Computed values

| Formula | Symmetry | System | Theory | Remark | Result | experiment |
|---|---|---|---|---|---|---|
| beta-PbF₂ | - | - | DFT (PBEsol) | without LO-TO splitting | highest optical phonon frequency at Γ 251 cm-1 | highest zone-centre phonon = 257 cm⁻¹ (300 K, Raman scattering) |
| Mo2S3Se | P3m1 | - | PBE+D3(BJ) | - | average volume per atom 18 A^3/atom | - |
| AlGa3O6 | Cm | +2% biaxial strain in the (010) plane | GW (G₀W₀@PBE) | - | calculated energy gap 4.4 eV | Al0.5Ga1.5O3 (alloy, monoclinic beta, C2/m): band gap = 5.15 eV (film, XPS energy loss onset) |
| Ag₅PS₄Cl₂ | No. 38 | - | DFT-LDA | - | average volume per atom 20 A^3/atom | volume = 21.53 Å³/atom (diffraction) |
| TaCrO₄ | No. 109 | ε_biax = +3% in the (001) plane, all other strains zero | DFT (PBEsol) | - | max. atomic spin moment ms 2.775 μ_B; E(ε) − E(0) 27.37 meV per atom; average in-plane normal stress (+ tensile, − compressive) 13.05 GPa | - |
| Ruddlesden-Popper TiSr₂O₄ | No. 139 | under 4 GPa | PET-OMat-S (machine-learned potential) | - | polycrystalline shear modulus in the Voigt-Reuss-Hill approximation 82.23 GPa; polycrystalline Young's modulus (Hill) 207.4 GPa; single-crystal elastic constant C11 267.0 GPa; single-crystal elastic constant C12 74.88 GPa; single-crystal elastic constant C13 89.63 GPa; single-crystal elastic constant C33 258.9 GPa | - |
| Ti₇FeK₃O₁₇ | No. 8 | - | PBE+U | - | lattice constant a 15.88 Å; lattice constant b 3.840 Å; c-axis length 12.17 Å; β (conventional cell) 95.80 degrees | - |
| KClF₄ | No. 140 | - | PET-MAD-S 1.6 (machine-learned potential) | without LO-TO splitting | highest optical phonon frequency at Γ 499 cm-1 | - |
| CsPbClI2 | Pmmm | at 1 GPa | DFT (PBE) | - | average volume per atom 43 A^3/atom | - |
| GeCSi₁₀ | No. 8 | - | r2SCAN meta-GGA | without LO-TO splitting | highest optical phonon frequency at Γ 683 cm-1 | - |
| SnSrO₃ | No. 221 | under 20 GPa | DFT (PBEsol) | - | lowest optical phonon frequency at Γ (imaginary shown as negative) 119.5 cm-1 | - |
| HfSSe | No. 156 | ordered P3m1 structure with 38% unlike-atom pairs | PBE+D3(BJ) | - | average volume per atom 23 A^3/atom | - |
| NbMoIr6 | P-6m2 | - | r2SCAN+rVV10 | - | DOS near EF (about ±0.2 eV) 0.456 states/eV per atom | - |
| β-Hg2MoO4 | P21/c | - | r2SCAN+D3(BJ) | - | lattice constant a 5.171 Å; lattice constant b 8.965 Å; c-axis length 10.84 Å; density 7.563 g/cm^3; mean nearest-neighbor separation 1.891 Å; β (conventional cell) 101.2 degrees | a = 5.113, b = 9.018, c = 10.86 Å (diffraction, on the paper's own axes) |
| BaSrHf2O6 | Fm-3m | - | rSCAN | doubtful | harmonic average of the effective mass of holes over crystal directions 1.244 m_0 | - |
| Al₂CuTi₃ | No. 10 | biaxially strained by -1% in the (001) plane | DFT (PBE) | - | magnetization M 0.1 μ_B/atom | - |
| Cu3Au-type Pt₃Cd | - | - | DFT (PBEsol) | - | average volume per atom 16 A^3/atom | - |
| Y2Mn2O7 | Fd-3m | no spin | DFT (PBEsol) | - | average volume per atom 11 A^3/atom | Y2Mn2O7 (Fd-3m): volume = 11.03 Å³/atom (diffraction) |
| B2 GaRu | No. 221 | - | DFT (PBEsol) | - | DOS near EF (about ±0.2 eV) 0.941 states/eV per atom; avg. Fermi velocity vF 4.625 10⁵ m/s | - |
| Al₄N₃P | No. 6 | biaxially strained by +1.5% in the (001) plane | DFT (PBE) | - | first-shell N bond distance (max.) 2.024 Å; out-of-plane strain ε⊥ for the (001) orientation -0.988 % | - |
| GeSn7 | P-43m | -1.6% uniaxial strain along [110] | DFT (PBEsol) | - | DOS near EF (about ±0.2 eV) 0.076 states/eV per atom; E(ε) − E(0) 1.732 meV per atom; uniaxial stress σ (positive in tension) -0.990 GPa | - |
| Ti₂SrPbO₆ | No. 123 | - | DFT (PBE) | doubtful | average electron effective mass 0.64 m_0 | - |
| ordered Cd₀.₂₅Mg₀.₇₅S | No. 156 | - | HSE06@PBE | - | calculated direct band gap 3.178 eV | - |
| ordered Zr₀.₅Hf₀.₅O₂ | No. 115 | biaxially strained by +2% in the (001) plane | PET-OMat-S (machine-learned potential) | without LO-TO splitting | highest optical phonon frequency at Γ 614 cm-1 | - |